MgGe2SnO5 (P3m1) | r2SCAN+rVV10 (remark: doubtful: the gap is so narrow that the bands may be crossed or inverted) | theoretical Eg^dir: 0.395 eV
Sc2GeSiO7 (C2/m), C2/m order with 0% unlike pairs | PBEsol | mass per unit volume: 3.820 g/cm3 | avg. NN distance rNN: 1.758 Å | unit cell dimension a: 10.38 Å | cell parameter along the b axis: 8.601 Å | lattice constant c: 6.519 Å | lattice angle β of the conventional cell: 115.3 °
TiHfSr2O6 (P4/mmm), (110) in-plane biaxial strain of +4.5% | PET-OMAD-S (machine-learned potential) | atomic volume: 13.7 Å^3/atom
W | PBE | bulk modulus K: 305 GPa [expt.: bulk modulus 310 GPa (bcc)]
Al6InSb5As2 (Imm2) | r2SCAN (remark: doubtful: it includes the strain energy of another functional's geometry) | ΔHf: -0.32 eV per atom
TiSn2HfO8 (C2/m) | PBEsol | directionally averaged hole effective mass (harmonic mean): 1.686 m0 | VRH shear modulus G: 97.70 GPa | VRH Young's modulus: 253.2 GPa | Hill-averaged Poisson ratio: 0.296 | speed of sound (longitudinal, polycrystalline): 6.967 km/s
NiCoSi2 (Pmn21), lattice parameters set to CoNiGe2 values | PBEsol | avg. NN distance rNN: 2.317 Å | Si-site bond length averaged over the 8 nearest neighbours: 2.475 Å
SnCsCl3 (Pm-3m), lattice parameters set to CsSnBr3 values | PBE | theoretical Eg^dir: 1.597 eV [expt.: SnCsCl3 (Pm-3m): optical gap 2.83 eV (at room temperature, by diffuse reflectance, on a powder)]
rock-salt ZrN | SevenNet-0 (machine-learned potential) | atomic volume: 12.3 Å^3/atom [expt.: volume 11.99 Å³/atom (diffraction)]
Cd5S4Se (Imm2), -1.2% [001] uniaxial strain | PET-MAD-S 1.6 (machine-learned potential) | atomic volume: 26.0 Å^3/atom
Li2PNbS6 (R3) | PBE | atomic volume: 22.5 Å^3/atom
filled skutterudite Os4SrSb12 | r2SCAN+D3(BJ) (remark: doubtful) | density of electronic states g(E) within roughly 0.4 eV on either side of the Fermi level: 0.502 states/eV per atom